Formula, Space group, Case, Theory, Remark, Result, measured
HfZr2S2Te4, Cm, -2.4% biaxial strain in the (001) plane, SG4, -, D(E) averaged from about 0.2 eV below to about 0.2 eV above E_F 0.275 states/eV per atom, -
Sc₃Y₂Ga₂N₇, R3m, biaxially strained by +2.4% in the (0001) plane, DFT (r2SCAN), -, computed minimum direct band gap 1.665 eV, -
ScPb₂TaO₆, P4/mbm, "ε_[100] = -2%, uniaxial", SevenNet-0 (machine-learned potential), -, volume 13.6 Å³/atom, -
Ca₃HfGeO₇, I4mm, -, DFT (r2SCAN), -, volume 12.6 Å³/atom, -
Mn₃AlB₄, Pmmm, -, SevenNet-l3i5 (machine-learned potential), doubtful: it relaxed to a cell whose proportions differ from the given one's by over 8%; without LO-TO splitting, ω_max(Γ) 874 cm⁻¹, -
BaLaPd₂P₂, P-3m1, -, vdW-DF-cx, -, D(E) averaged from about 0.2 eV below to about 0.2 eV above E_F 0.265 states/eV per atom, -
WCo₁₂, Im-3, -, DFT-PBEsol, -, volume 11.2 Å³/atom, -
C6H9N3S2, P21, -, PBEsol+D3(BJ), doubtful, harmonic mean of the directional hole effective masses 3.613 m₀, -
RbLiTeBr4Cl2, C2, -, DFT-PBEsol, -, volume 33.6 Å³/atom, -
CoCu₃, I4/mmm, -, MACE-MPA-0 (machine-learned potential), -, c44 90.26 GPa; isotropic Poisson ratio (VRH) 0.319; longitudinal sound velocity v_l (polycrystalline) 4.984 km/s; v_t (polycrystal) 2.571 km/s; Debye temperature derived from elastic moduli 376.9 K, -
Ca2SnO4, Pbam, +1.5% biaxial strain in the (010) plane, DFT (r2SCAN), -, computed minimum direct band gap 3.332 eV, unstrained Ca2SnO4 (Pbam): band gap = 5.05 eV
MgZnO2, R-3m, -, PBE0@PBE, -, computed energy gap 5.20 eV, "Mg0.5Zn0.5O (alloy): band gap = 4.5 eV (film, metastable solid solution)"
AlPbTe₃, P-31m, -, r2SCAN+D3(BJ), -, calculated density 6.514 g/cm³; average nearest-neighbor distance 2.829 angstrom; length of lattice vector a 7.403 angstrom; c lattice constant 6.627 angstrom; mean bond length between the Pb site and its 4 nearest neighbours 3.055 angstrom, -
HoSb₂O₄I, P4/mmm, -, hybrid DFT (HSE06), -, net magnetic moment μ 0.50 μ_B/atom, -
Cr₆SnSi, P3, -, hybrid DFT (HSE06), doubtful: it includes the strain energy of another functional's geometry, energy difference ΔE with respect to the Pm-3 ordered configuration -17.41 meV/atom, -
Ag2CuSbTe4, I-4, -, DFT (r2SCAN), -, E_f -0.07 eV per atom, -
K₂CdSiTe₄, Fmm2, "+2.25% biaxial strain parallel to (010), zero out-of-plane strain", DFT (r2SCAN), doubtful, m_e* 0.67 m₀, -
ScPtNiCu, Pmmm, -, hybrid DFT (HSE06), doubtful: it includes the strain energy of another functional's geometry, E_f -0.71 eV per atom, -
Na₂InBiI₆, R3, -, rSCAN, -, harmonic mean of the directional hole effective masses 0.455 m₀, -
Ba₂Zn₂AsSbF₂, P4mm, -, DFT-PBEsol, without LO-TO splitting, ω_max(Γ) 255 cm⁻¹, -
MnHg₃S₂Te₂, R-3m, -, PET-OMat-S (machine-learned potential), -, volume 24.0 Å³/atom, -
NiAs-type NbS, P63/mmc, at 5 GPa, PET-MAD-S 1.6 (machine-learned potential), -, volume 15.2 Å³/atom, NbS (P63/mmc) at ambient pressure: volume = 15.42 Å³/atom (diffraction)
VSnS3Se, Ima2, +1% biaxial strain in the (001) plane, DFT-PBEsol, -, D(E) averaged from about 0.4 eV below to about 0.4 eV above E_F 0.515 states/eV per atom; spin polarization around the Fermi energy 27.06 %; largest local magnetic moment (spin contribution) 0.756 μB; E_strain 0.839 meV/atom; average in-plane stress (σ_xx + σ_yy)/2 (tensile > 0) 0.620 GPa, -
Mg2CuO2Cl2, I4/mmm, -, DFT-PBEsol, -, E_f -1.49 eV per atom, -
ZrNbCu₂Sn₄, Cm, -, hybrid DFT (HSE06), -, D(E) averaged from about 0.4 eV below to about 0.4 eV above E_F 0.250 states/eV per atom, -
CrAl₄, I4/m, -, PET-OMat-S (machine-learned potential), -, E_f -0.09 eV per atom, CrAl4 (ε): formation enthalpy = -85.9 kJ/mol
Pu₂SOF₂, P-4m2, ordered P-4m2 structure with 67% unlike-atom pairs, DFT (r2SCAN), -, net magnetic moment μ 1.67 μ_B/atom, -
ZrNbCoSi₂, I-4m2, -, SevenNet-l3i5 (machine-learned potential), -, E_f -0.60 eV per atom, -
RhCu7, Fm-3m, -, DFT (r2SCAN), -, D(E) averaged from about 0.2 eV below to about 0.2 eV above E_F 0.435 states/eV per atom, -
Cr₃Pd, Pm-3n, -, PET-OMat-S (machine-learned potential), -, compression modulus 110 GPa, -
Ni₃CuAl₆, P3m1, +1.5% [1-100]/[0001] shear strain, DFT-PBEsol, -, D(E) averaged from about 0.2 eV below to about 0.2 eV above E_F 0.235 states/eV per atom; E_strain 0.881 meV/atom; σ_shear 1.363 GPa, -
CdHgS₂, Pna2₁, biaxially strained by -1.5% in the (001) plane, DFT-PBEsol, -, E_strain 3.330 meV/atom; average in-plane stress (σ_xx + σ_yy)/2 (tensile > 0) -1.423 GPa, -